DFT results

Calculations on YFe₂Ga [Pmma, no. 51] with r2SCAN meta-GGA yield a max. atomic moment of 2.52 μB, a saturation magnetisation μ_0M_s of 0.73 T, a magnitude of the spin polarization at the Fermi level of 13 % and a magnetic energy difference ΔE = E_other − E_FM (lowest-energy other order) of 4 meV per magnetic atom.

With r²SCAN+rVV10, we obtain for inverse trirutile V₂WO₆ a max. atomic moment of 1.41 μB, a saturation magnetisation μ_0M_s of 0.00 T and a magnetic energy difference ΔE = E_other − E_FM (lowest-energy other order) of -24 meV per magnetic atom. In the lab, it shows an ordered moment of 0.9 μB (for V, neutron powder diffraction).

Calculations on Ti6GaC3 [P21/m] with r2SCAN meta-GGA (remark: the magnetic order is undecided) yield a max. atomic moment of 0.09 μB, a saturation magnetisation μ_0M_s of 0.04 T and a magnitude of the spin polarization at the Fermi level of 8 %.

Calculations on Cu₂NiO₃ [Pmmn, no. 59] with r²SCAN+U yield a max. atomic moment of 1.66 μB, a saturation magnetisation μ_0M_s of 0.00 T and a magnetic energy difference ΔE = E_other − E_FM (lowest-energy other order) of -81 meV per magnetic atom.

Calculations on Li₄Ni₃Ti₃Nb₂O₁₆ [Cm, no. 8] with r²SCAN+U yield a max. atomic moment of 1.67 μB, a saturation magnetisation μ_0M_s of 0.00 T and a magnetic energy difference ΔE = E_other − E_FM (lowest-energy other order) of -2 meV per magnetic atom.

Calculations on Ti₁₀Ga₃Sb₃ [Fmm2, no. 42] with r2SCAN meta-GGA yield a max. atomic moment of 0.38 μB, a saturation magnetisation μ_0M_s of 0.00 T, a magnitude of the spin polarization at the Fermi level of 0.00 % and a magnetic energy difference ΔE = E_other − E_FM (lowest-energy other order) of -11 meV per magnetic atom.

With r2SCAN meta-GGA, we obtain for Mn₄N₃ [I4/mmm, no. 139] a max. atomic moment of 3.33 μB, a saturation magnetisation μ_0M_s of 0.13 T, a magnitude of the spin polarization at the Fermi level of 47 % and a magnetic energy difference ΔE = E_other − E_FM (lowest-energy other order) of -198 meV per magnetic atom.

With r2SCAN meta-GGA, we obtain for Mn3Sb [P63/mmc] a max. atomic moment of 3.79 μB, a saturation magnetisation μ_0M_s of 0.00 T, a magnitude of the spin polarization at the Fermi level of 0.00 % and a magnetic energy difference ΔE = E_other − E_FM (lowest-energy other order) of -25 meV per magnetic atom.

With r²SCAN+U, we obtain for Li₄Mn₃O₈ [R-3m, no. 166] (remark: the magnetic order is undecided) a max. atomic moment of 2.63 μB, a saturation magnetisation μ_0M_s of 0.76 T and a magnetic energy difference ΔE = E_other − E_FM (lowest-energy other order) of 0.0 meV per magnetic atom.

With r2SCAN meta-GGA, we obtain for CaMn₃Al₉ [C2/m, no. 12] a max. atomic moment of 2.83 μB, a saturation magnetisation μ_0M_s of 0.00 T, a magnitude of the spin polarization at the Fermi level of 0.00 % and a magnetic energy difference ΔE = E_other − E_FM (lowest-energy other order) of -13 meV per magnetic atom.

Calculations on ScCrF₆ [Fm-3m, no. 225] with r2SCAN meta-GGA (remark: the magnetic order is undecided) yield a max. atomic moment of 2.39 μB and a saturation magnetisation μ_0M_s of 0.29 T.

Calculations on Mg₂VO₃ [P-3m1, no. 164] with r²SCAN+U yield a max. atomic moment of 2.18 μB, a saturation magnetisation μ_0M_s of 0.00 T and a magnetic energy difference ΔE = E_other − E_FM (lowest-energy other order) of -272.2 meV per magnetic atom.

Calculations on PuMo₂Si₂C [P4/mmm, no. 123] with r2SCAN meta-GGA yield a max. atomic moment of 4.67 μB, a saturation magnetisation μ_0M_s of 0.00 T, a magnitude of the spin polarization at the Fermi level of 0.00 % and a magnetic energy difference ΔE = E_other − E_FM (lowest-energy other order) of -98 meV per magnetic atom.

With r2SCAN meta-GGA, we obtain for Zr₂Mo₃Co [P6₃/mmc, no. 194] a max. atomic moment of 1.55 μB, a saturation magnetisation μ_0M_s of 0.00 T, a magnitude of the spin polarization at the Fermi level of 0.00 % and a magnetic energy difference ΔE = E_other − E_FM (lowest-energy other order) of -42 meV per magnetic atom.

Calculations on ilmenite-type CoMnO₃ with r2SCAN meta-GGA yield a max. atomic moment of 2.47 μB, a saturation magnetisation μ_0M_s of 0.00 T and a magnetic energy difference ΔE = E_other − E_FM (lowest-energy other order) of -110 meV per magnetic atom. As measured, CoMnO3 (R-3) has a saturation magnetisation of 0.161 T (ilmenite, 298 K).

Calculations on CoNb₄S₈ [P6₃/mmc, no. 194] with r²SCAN+rVV10 yield a max. atomic moment of 1.97 μB, a saturation magnetisation μ_0M_s of 0.00 T, a magnitude of the spin polarization at the Fermi level of 0.00 % and a magnetic energy difference ΔE = E_other − E_FM (lowest-energy other order) of -32 meV per magnetic atom.